CdMg₃STe₃ in No. 160 by r2SCAN => formation energy from the elements -1.0 eV/atom
LiAlSi in F-43m by LDA => average volume per atom 17 Å^3/atom; vs measured: volume = 17.38 Å³/atom (diffraction)
CdLi₂GeSe₂S₂ in No. 1 by rev-vdW-DF2 => electron effective mass 0.29 m_e
zirconium arsenide Zr₂As in No. 139, +1% uniaxial strain along [001] by PBEsol => lowest optical phonon frequency at Γ (imaginary shown as negative) 96.38 cm^-1